At the DFT (r2SCAN) level, MgHfCo4 in F-43m shows a calculated band gap of 0.00 eV.
According to DFT (r2SCAN), LiZr<sub>36</sub> in P-6m2 (spin polarisation off) has a calculated band gap of 0.00 eV.
At the hybrid DFT (HSE06) level, spinel cobalt rhodium oxide shows a calculated band gap of 2.74 eV.
According to hybrid DFT (HSE06), In<sub>3</sub>AlP<sub>4</sub> in P-43m has a calculated band gap of 2.07 eV. As measured, In3AlP4 (alloy, P63mc) has a band gap of 2.05 eV (nanostructure, 300 K, cathodoluminescence).
At the hybrid DFT (HSE06) level, Ca<sub>2</sub>PtN<sub>2</sub> in I4/mmm shows a calculated band gap of 0.96 eV.
According to hybrid DFT (HSE06), MgZnO<sub>2</sub> in Pmc2<sub>1</sub> has a calculated band gap of 3.86 eV. In experiments on MgZnO2 (alloy, P63mc), the band gap is 4.5 eV (film).
According to DFT (r2SCAN), Ba2CuSn3 in Fmmm has a calculated band gap of 0.00 eV.
According to GW (G0W0 from r2SCAN), Lu<sub>2</sub>MgS<sub>4</sub> in Pnma (start: r²SCAN) has a calculated band gap of 3.42 eV.
According to r2SCAN+rVV10, PtGaSn in F-43m has a calculated band gap of 0.00 eV.
According to hybrid DFT (HSE06), orthorhombic SBT in Cmc2<sub>1</sub> has a calculated band gap of 3.78 eV. In the lab, SrBi2Ta2O9 (Cmc21) shows a band gap of 3.94 eV (photoconductivity).
At the hybrid DFT (HSE06) level, CuGa2AsTe2 in I-4m2 shows a calculated band gap of 0.93 eV.
At the DFT (r2SCAN) level, Sr<sub>2</sub>Zn<sub>2</sub>Al in Immm shows a calculated band gap of 0.00 eV.
At the hybrid DFT (HSE06) level, CN in R-3m shows a calculated band gap of 3.09 eV.
According to HSEsol, β-bismuth trioxide has a calculated band gap of 2.64 eV. In experiments on it, the band gap is 2.58 eV (β, indirect).
At the hybrid DFT (HSE06) level, LiMgAsO<sub>4</sub> in Pnma shows a calculated band gap of 5.85 eV.
At the hybrid DFT (HSE06) level, PtVO<sub>4</sub> in Cmmm shows a calculated band gap of 1.32 eV.
At the G0W0 with spin-orbit coupling level, In<sub>2</sub>SeS<sub>5</sub> in P1 shows a calculated band gap of 2.76 eV.
According to DFT (r2SCAN), BaMg2O3 in Cmc21 (no spin) has a calculated band gap of 4.23 eV.
At the hybrid DFT (HSE06) level, Rb<sub>2</sub>Sn<sub>2</sub>O<sub>3</sub> in R-3m shows a calculated band gap of 1.65 eV.
At the GW (G0W0 from r2SCAN) level, chalcopyrite LiInTe2 in I-42d (start: r²SCAN) shows a calculated band gap of 2.72 eV. In experiments on LiInTe2 (I-42d), the band gap is 1.46 eV (chalcopyrite).
At the r2SCANh level, Ti15WS32 in R-3m (no spin) shows a calculated band gap of 0.00 eV.
According to hybrid DFT (HSE06), Ba<sub>3</sub>Ag<sub>2</sub>S<sub>4</sub> in C2/c has a calculated band gap of 2.93 eV.
According to hybrid DFT (HSE06), CuInSnS<sub>4</sub> in Imma has a calculated band gap of 1.33 eV. In the lab, CuInSnS4 (alloy, Fd-3m) shows a band gap of 1.58 eV (80 K, photoluminescence).
According to hybrid DFT (HSE06), calcium magnesium dioxide in R-3m has a calculated band gap of 6.05 eV.